First-principles data

- Cu₃Au₅ in Cmmm, #65, V(Au)⁰ (site 2 of 3), supercell size: 32 atoms, chemical potential limit: Au-rich: PET-OMAD-S (machine-learned potential) formation energy E_f 1.02 eV
- ordered MnClBr₀.₅I₀.₅ in Cm, #8, V(I)⁰, supercell size: 24 atoms, reference: pure elements: rVV10 (remark: doubtful) formation energy E_f 2.54 eV
- AuPd₄Sc in Cmmm, #65: PET-OMAD-S (machine-learned potential) Voigt–Reuss–Hill shear modulus 60.65 GPa, isotropic Young's modulus in the Voigt–Reuss–Hill (VRH) scheme 161.8 GPa, Poisson's ratio (Hill) 0.334, polycrystalline longitudinal elastic wave velocity vl 4.508 km/s, polycrystalline transverse sound velocity 2.252 km/s, elastic-constant Debye temperature TD 302.0 K
- stannite Ag2CdGeSe4 in I-42m, Zn substituting for Ag, 1 in 8: SevenNet-l3i5 (machine-learned potential) substitution energy -0.99 eV
- Co2PdNi in I-4m2, (100) surface, 7.3 Å film: DFT-HSE06 (remark: doubtful: the cells may be in different spin or electronic states, so their differences needn't come from the stated change) electron work function 4.27 eV
- AgCa₂ in I4/mcm, #140, (101)-oriented surface, 12.2 Å thick film: r2SCAN+SOC (remark: doubtful: it includes the strain energy of another functional's geometry) E_surf 0.58 J m⁻²
- Sc5PtNi4 in P4/mmm, (101) surface, 9.3 Å film: DFT-PBEsol N(E) within ~0.2 eV of EF 0.741 states/eV per atom
- Rb4GaI5 in I4, (100) surface, 22.5 Å film: PET-OMat-S (machine-learned potential) E_surf 0.08 J m⁻²
- Hf₄Cu₄Ge₂Si₂BiSb₃ in Fmm2, #42: DFT-r2SCAN theoretical density 9.745 g/cm3, ⟨dNN⟩ 2.704 angstrom, lattice constant a 7.622 angstrom, unit-cell parameter b 7.623 angstrom, unit-cell parameter c 20.46 angstrom, average distance from Sb to its 8 nearest neighbors 2.792 angstrom
- Pd₃Mg₂As₂ in C2/m, #12, (100)-oriented surface, 9.5 Å thick film: DFT-r2SCAN theoretical band gap Eg 0.00 eV
- Al₄NPAs₂ in I4̄2m, #121: mBEEF (remark: doubtful) hole effective mass (harmonic mean over directions) 0.393 mₑ
- RuNb₂ in I4/mmm, #139: rMGGAC N(E) within ~0.2 eV of EF 0.787 states/eV per atom, avg. Fermi velocity vF 4.314 10⁵ m/s
- potassium uranate (K₂UO₄) in I4/mmm, #139, vanadium at the uranium position, site fraction 1/5: DFT-r2SCAN total spin moment per cell 0.999 Bohr magnetons, maximum spin magnetic moment on a single atom 0.130 Bohr magnetons
- Al₂MoZr₃N₂ in P3m1, #156, Bi(Zr) (site 1 of 3), site fraction 1/12: DFT-HSE06 N(E) within ~0.4 eV of EF 0.316 states/eV per atom
- AlW in P4/nmm, #129, (101)-oriented surface, 11.3 Å thick film: DFT-r2SCAN theoretical band gap Eg 0.00 eV
- Al2S3 in I41md, neutral Al-on-S antisite (2-fold site), 40-atom cell: DFT (LDA) total spin moment per cell 1 Bohr magnetons, maximum spin magnetic moment on a single atom 0.205 Bohr magnetons
- Li5CuO4 in C2/m: SevenNet-0 (machine-learned potential) enthalpy of formation -1.57 eV/atom
- Ga₂CuPtCa in P4/nmm, #129, (100)-oriented surface, 4.3 Å thick film: DFT-r2SCAN (remark: doubtful: the cells may differ in a second way, such as a distortion that only some of them made, so their differences needn't come from the stated change) N(E) within ~0.2 eV of EF 0.523 states/eV per atom
- Fr2MgH4 in I4/mmm, neutral H interstitial, 35-atom cell: r2SCANh (remark: doubtful: differences from other cells or methods may come from unequal k-meshes, smearings or other settings) maximum spin magnetic moment on a single atom 0.355 Bohr magnetons
- GeO2 in Cc, (010) surface, 13.4 Å film: DFT-PBEsol (remark: doubtful: the cells may differ in a second way, such as a distortion that only some of them made, so their differences needn't come from the stated change) E_vac − E_CBM 5.14 eV
- Sr2Sb in I4/mmm: DFT-r2SCAN lattice constant a 5.051 angstrom, unit-cell parameter c 17.80 angstrom; vs experimental value: a = 5.002, c = 17.405 Å (diffraction)
- In₂CoTi₆ in P6̄2m, #189, Pb(In), site fraction 1/6: DFT-r2SCAN N(E) within ~0.4 eV of EF 1.129 states/eV per atom
- In₅NP₃As in Cm, #8, (010)-oriented surface, 6.1 Å thick film: DFT-HSE06 E_vac − E_CBM 4.08 eV
- Cu₃CsO₂ in P3̄m1, #164, Mn(Cu), site fraction 1/18: DFT-r2SCAN total spin moment per cell 4 Bohr magnetons, maximum spin magnetic moment on a single atom 3.475 Bohr magnetons
- TaNb3Ru5Co in Cm: PET-OMat-S (machine-learned potential) K0 237 GPa
- Al₄Sc₄SO₁₁ in P1, #1, two dopants in close proximity: r2SCAN+D3(BJ) defect–defect interaction energy (negative if attractive) -0.789 eV
- Mo₅Ta₄ in I4/mmm, #139, Zr(Ta), site fraction 1/12: rev-vdW-DF2 (remark: doubtful: it includes the strain energy of another functional's geometry) substitution energy 0.53 eV
- TaGdNaKO₅ in P4/nmm, #129, (100)-oriented surface, 8.5 Å thick film: DFT-r2SCAN ionization potential (IP) 4.12 eV
- Na₂HSI in P2₁/m, #11, P(S), site fraction 1/8: DFT-r2SCAN (remark: doubtful: differences from other cells or methods may come from unequal k-meshes, smearings or other settings) maximum spin magnetic moment on a single atom 0.112 Bohr magnetons
- CsVS2O8 in P-3, neutral V-on-S antisite, 36-atom cell: DFT-HSE06 theoretical E_gap (HOMO-LUMO) 0.718 eV, total spin moment per cell 5 Bohr magnetons, maximum spin magnetic moment on a single atom 1.308 Bohr magnetons
- Sn₂RhHf₆ in P6̄2m, #189, Nb(Hf) (13-fold site), site fraction 1/18: BLYP (remark: doubtful: it includes the strain energy of another functional's geometry) substitution energy 0.47 eV
- hcp Sn in P63/mmc, (11-20) surface, 6.7 Å film: DFT-PBEsol (remark: doubtful) N(E) within ~0.2 eV of EF 0.363 states/eV per atom